Calculated properties

r2SCAN+rVV10 gives GeSiS3 (P21/c) a V/N of 23.2 Å^3/atom.

DFT-r2SCAN gives the uranium niobium boride UNbB₂ (Cmcm, orthorhombic) a V/N of 14.0 Å^3/atom.

DFT-r2SCAN gives BiCa₂CsFe₂La₂O₁₂Ti (P1̄, triclinic) a V/N of 14.7 Å^3/atom.

r2SCAN+rVV10 predicts that the silver gold selenide Ag₃AuSe₂ (I4₁32, cubic) has a V/N of 20.5 Å^3/atom. As measured, it has a volume of 20.62 Å³/atom (diffraction).

DFT-r2SCAN predicts that BiCa₂Fe₂La₂O₁₂RbTi (P1̄, triclinic) has a V/N of 14.0 Å^3/atom.

DFT-r2SCAN predicts that the cobalt titanium tantalum oxide CoTiTa₃O₁₀ (P4₂nm, tetragonal) has a V/N of 11.3 Å^3/atom.

DFT-r2SCAN gives CoSbTe (P21/c) a V/N of 20.9 Å^3/atom.

DFT-r2SCAN gives BaKO₆ScW (P4/nmm, tetragonal) a V/N of 13.3 Å^3/atom.

DFT-r2SCAN gives C₆Li₂N₂Ta₇ (P3̄m1, trigonal) a V/N of 11.7 Å^3/atom.

DFT-r2SCAN gives RbNaTiGeO5 (Aem2) a V/N of 14.8 Å^3/atom.

DFT-r2SCAN gives SrO2 (Pa-3) a V/N of 15.9 Å^3/atom. Measurements on SrO2 (I4/mmm) find a volume of 13.76 Å³/atom (diffraction).

DFT-r2SCAN gives the strontium chromium tungsten oxide Sr₂CrWO₆ (I4/m, tetragonal) a V/N of 12.0 Å^3/atom.

DFT-r2SCAN gives the cesium neodymium iridium silicide CsNdIr₄Si₄ (P4/nmm, tetragonal) a V/N of 20.7 Å^3/atom.

DFT-r2SCAN gives AgAuSiTe₄Zn (I4̄, tetragonal) a V/N of 29.5 Å^3/atom.

DFT-r2SCAN gives BiGa₃Ge₁₁TeZr₈ (Amm2, orthorhombic) a V/N of 19.1 Å^3/atom.

DFT-r2SCAN predicts that Ag₂AsCuS₄ (I4̄, tetragonal) has a V/N of 21.0 Å^3/atom.

DFT-r2SCAN gives tantalum (Ta) (Pnma, orthorhombic) a V/N of 18.1 Å^3/atom. In the lab, Ta (P-421m) shows a volume of 18.41 Å³/atom (diffraction).

DFT-r2SCAN gives Ti8O15 (P-1) a V/N of 10.5 Å^3/atom. In experiments on it, the volume is 10.52 Å³/atom (diffraction).

DFT-HSE06 gives As₂O₉Sr₅ (P2₁, monoclinic) a V/N of 17.2 Å^3/atom.

DFT-r2SCAN predicts that the niobium cobalt silicide NbCoSi (F4̄3m, cubic) has a V/N of 14.6 Å^3/atom.

DFT-r2SCAN predicts that intermetallic Pd₃In₂ (P3̄m1, trigonal) has a V/N of 18.9 Å^3/atom.

DFT-r2SCAN gives ZrIrZn (Cmcm) a V/N of 17.0 Å^3/atom.

r2SCANh gives PbGe51 (R3) a V/N of 22.9 Å^3/atom.

DFT-r2SCAN predicts that the tantalum nickel telluride Ta₃Ni₇Te₂ (P4̄m2, tetragonal) has a V/N of 16.4 Å^3/atom.

DFT-HSE06 gives the lanthanum neodymium oxide LaNdO₃ (P3m1, trigonal) a V/N of 15.9 Å^3/atom.

r2SCAN+rVV10 predicts that the sodium tantalum antimonide NaTa₄Sb₂ (I4/mmm, tetragonal) has a V/N of 20.8 Å^3/atom.

DFT-r2SCAN predicts that intermetallic RhSn (P2₁3, cubic) has a V/N of 17.1 Å^3/atom. Experiment gives RhSn (P213) a volume of 16.92 Å³/atom (diffraction).

r2SCAN+U predicts that the silver nickel oxide Ag₂NiO₂ (R3̄m, rhombohedral) has a V/N of 11.9 Å^3/atom. Experimentally, Ag2NiO2 (R-3m) has a volume of 11.82 Å³/atom (diffraction).

DFT-PBEsol predicts that Ca2Zr3Ge4 (P41212) has a V/N of 20.9 Å^3/atom.

r2SCAN+rVV10 gives CdAl3SnAs5 (P21) a V/N of 24.6 Å^3/atom.

DFT-r2SCAN gives scheelite-type sodium bismuth tungstate (I4̄, tetragonal) a V/N of 13.2 Å^3/atom.

DFT-r2SCAN gives the strontium platinum germanide SrPt₅Ge₂ (Immm, orthorhombic) a V/N of 17.7 Å^3/atom.